PBEsol run on L12 MnPt3 in Pm-3m finished: magnetic moment = 1.05 μB/atom [experimental value: saturation moment per atom = 1.03 μB (Cu3Au type, 77 K)]
PBEsol run on trigonal CdHgZn2Se4 in P3m1, (0001)-plane biaxial strain: +1% finished: cell volume per atom = 25.7 A^3/atom
PET-OMat-S+D3(BJ) (machine-learned potential) run on ZnCd3O4 in P-43m, -1% biaxial strain in the (001) plane finished: strain energy per atom = 0.606 meV/atom, mean in-plane stress σ∥ (positive = tensile) = -0.637 GPa
PBE+D3(BJ) run on α-quartz SiO2 in P3221 finished: calculated min. direct gap = 5.995 eV [experimental value: SiO2 (P42/mnm): optical gap = 8.75 eV (single crystal, 290 K, optical absorption threshold)]
PBE run on K2TaNbO6 in Fm-3m finished: calculated band gap = 1.87 eV [experimental value: KTa0.5Nb0.5O3 (alloy): band gap = 3.6 eV]
r2SCAN run on monoclinic Sc2InAl3Mg3O12 in Cm, (001)-plane biaxial strain: +1% finished: cell volume per atom = 11.0 A^3/atom
PET-OMAD-S (machine-learned potential) run on trigonal HfTiTaN3 in P3m1 finished: bulk elastic modulus = 281 GPa
r²SCAN+rVV10 run on Ca4P2O in I4/mmm finished: cell volume per atom = 21.4 A^3/atom
optB88-vdW run on orthorhombic WMo2ReSe8 in Pmm2 finished: cell volume per atom = 21.3 A^3/atom
PBEsol run on orthorhombic ordered Hf0.5Ti0.5Si in Cmmm finished: ΔHf = -0.55 eV atom⁻¹
PBE run on cubic cesium tin(IV) bromide finished: cell volume per atom = 39.4 A^3/atom
PBE run on Cu2PbGeSe4 in I-4, -4.5% biaxial strain in the (001) plane finished: lattice constant a = 5.629 Å, c-axis lattice parameter = 12.77 Å, mass density = 5.931 g cm⁻³, mean NN distance = 2.506 Å, distance from copper to the closest atom in its first coordination shell = 2.450 Å, longest Cu–neighbour distance in the first coordination sphere = 2.476 Å
LDA run on NiAg3 in I4/mmm finished: average electron speed at the Fermi level = 6.075 10⁵ m/s
PET-OMat-S (machine-learned potential) run on orthorhombic Nb2WTaO8 in Pmmm (remark: doubtful: it relaxed to a cell whose proportions differ from the given one's by over 8%) finished: G_VRH = 84.36 GPa, modulus of elasticity (Hill average) = 223.3 GPa
rev-vdW-DF2 run on HgCdSe2 in P3m1, at 3 GPa finished: frequency of the lowest Γ-point optical mode (negative values denote imaginary frequencies) = 13.95 cm-1
PET-OMat-S (machine-learned potential) run on tetragonal ordered GaTe0.5S0.5 in P4/mmm, under 4 GPa finished: cell volume per atom = 21.2 A^3/atom
MACE-MPA-0 (machine-learned potential) run on hexagonal CuInO2 (copper indium oxide) in P63/mmc finished: cell volume per atom = 14.4 A^3/atom [experimental value: CuInO2 (R-3m): volume = 13.60 Å³/atom (diffraction)]
PBE run on HfSTe, sheet, +0.5% biaxial strain in its plane finished: workfunction = 4.62 eV
PBEsol run on trigonal WMo2N3 in P-3m1, (0001)-plane biaxial strain: -1.6% finished: cell volume per atom = 9.6 A^3/atom
PBE run on GaAlB2N4 in Pm finished: hole effective mass mh* harmonically averaged over directions = 0.813 mₑ, G_VRH = 130.5 GPa, modulus of elasticity (Hill average) = 330.4 GPa, Poisson's ratio (Hill) = 0.266, calculated Vickers hardness (empirical relation) = 19.71 GPa
RPBE run on Nb5VN3 in Cm, +1.5% biaxial strain in the (001) plane, other dimensions held finished: N(E) within ~0.2 eV of EF = 0.477 states/eV per atom
r2SCAN run on monoclinic HgCr2Al2O7 in C2/c finished: largest atomic spin magnetic moment = 2.860 μB
r²SCAN+rVV10 run on trigonal W3MoSe5Te3 in P3m1, (0001)-plane biaxial strain: -1.5% finished: calculated band gap = 0.27 eV
SCAN run on hexagonal NbCoSi in P-62m, [0001]–[1-100] shear strain: +1.12% finished: N(E) within ~0.2 eV of EF = 0.707 states/eV per atom